Simulation summary

compound	symmetry	experiment	theory	atomic volume [A^3/atom]
rock-salt ScS	#225	volume 17.23 Å³/atom (diffraction)	PET-OMAD-S (machine-learned potential)	17.0
Nb1 W3	#225	-	PET-OMAD-S (machine-learned potential)	16.1
Al3N2As	P3m1	-	PET-MAD-S 1.6 (machine-learned potential)	13.6
ZrNi2Sn	Fm-3m	volume 15.38 Å³/atom (diffraction)	DFT (LDA)	14.6